ZnWO4 (P2/c): theory against experiment

Formation energy
- calculated, HSE06, corrected for spin-orbit coupling: -1.95 eV/atom
- calculated, revTPSS: -1.876 eV/atom
- calculated, PBE: -1.926 eV/atom
- calculated, r²SCAN: -2.141 eV/atom
- calculated, vdW-DF2: -2.24 eV/atom
- calculated, revPBE: -1.782 eV/atom
- calculated, PBEsol: -1.99 eV/atom
- calculated, PBE+D3: -1.942 eV/atom
- calculated, PBE0: -1.969 eV/atom
- calculated, HSE06: -1.959 eV/atom
- calculated, r²SCAN+rVV10: -2.184 eV/atom
- calculated, r²SCAN+U+rVV10: -2.098 eV/atom
- calculated, revPBE+D3: -1.824 eV/atom
- calculated, LDA: -2.248 eV/atom
- experiment: -1231 kJ/mol, or -2.126 eV/atom (formation enthalpy, 298 K, Kubaschewski's thermochemical tables)

Highest zone-center phonon (calculated without LO-TO splitting)
- calculated, vdW-DF3-opt2: 877 cm⁻¹
- calculated, HSE06: 927 cm⁻¹
- calculated, revPBE+D3: 876 cm⁻¹
- calculated, PBE0: 929 cm⁻¹
- calculated, r²SCAN: 901 cm⁻¹
- calculated, LDA: 897 cm⁻¹
- calculated, optB86b-vdW: 876 cm⁻¹
- calculated, PBEsol: 880 cm⁻¹
- calculated, PBE+U: 861 cm⁻¹
- calculated, r²SCANh: 923 cm⁻¹
- calculated, PET-MAD, harmonic, on a structure that the potential relaxed and DFT didn't: 870 cm⁻¹
- calculated, HSE06+D3: 940 cm⁻¹
- calculated, PBE: 861 cm⁻¹
- calculated, optB88-vdW: 871 cm⁻¹
- experiment: 906 cm⁻¹ (Raman spectroscopy)

Static dielectric constant
- calculated, BLYP: 22.2
- calculated, LDA: 17.9
- calculated, r²SCAN: 17.79
- calculated, r²SCAN+rVV10: 17.2
- calculated, PBE: 20.8
- calculated, HSE06+D3: 17
- calculated, PBE0: 18.1
- calculated, PBEsol: 18.9
- calculated, r²SCAN+D3: 17.4
- calculated, HSE06: 18.4
- calculated, revPBE: 22.6
- calculated, revPBE+D3: 19.1
- calculated, PBE+U: 20.6
- calculated, HSEsol: 17.2
- experiment: 15 (microwave permittivity)
- experiment: 16.6